Calculated properties

crystal & symmetry & case & method & remark & magnetic moment per atom [Bohr magnetons per atom] & expt. \\
\hline
Rb2AgMnF6 & Fm-3m, #225 & -1.6% uniaxial deformation along [111] & vdW-DF-cx & - & 0.40 & - \\
Nb4NiP & P4/mcc, #124 & - & GGA-PBE & - & 0.00 & - \\
CrPF & P-6m2, #187 & keeping the WPF lattice & r²SCAN+rVV10 & - & 0.80 & - \\
EuAu3Si & P4/nmm, #129 & - & PBE+U & - & 0.00 & - \\
EuIn2Si2 & P4mm, #99 & -2.4% uniaxial deformation along [001] & GGA-PBEsol & - & 1.37 & - \\
MnAl2F9 & Cmcm, #63 & - & r²SCAN & - & 0.33 & - \\
NiCdO4 & Amm2 & - & PBE+D3(BJ) & - & 0.05 & - \\
Pb2FeNbO6 & Pmm2, #25 & (010)-layered antiferromagnetic order & LAK & - & 0.00 & - \\
W2V2Se3Te5 & P3m1 & spins ferromagnetic & LAK & - & 0.17 & - \\
KCr3O8 & C2/m, #12 & FM ordering & LDA+U & - & 0.25 & - \\
Ba2ZrVS6 & P-3m1, #164 & keeping the Sr2ZrVS6 lattice & optB86b-vdW & - & 0.05 & - \\
AgCrSe2 & R3m, #160 & (10-11)-layered antiferromagnetic order & mBJ & - & 0.00 & AgCrSe2 (hexagonal delafossite-type, polar R3m): saturation moment per atom = 0.7 μB (single crystal, in a saturating field, pulsed-field magnetization) \\
Na5NiSN2 & P4/mmm, #123 & - & LDA & - & 0.11 & - \\
CrPtSe4 & P-3m1, #164 & - & GGA-PBEsol & - & 0.40 & - \\
perovskite SrVO3 & - & P = 12 GPa & GGA-PBE & doubtful & 0.07 & - \\
Cu2HgSiO4 & P-3m1, #164 & - & HSE & - & 0.06 & - \\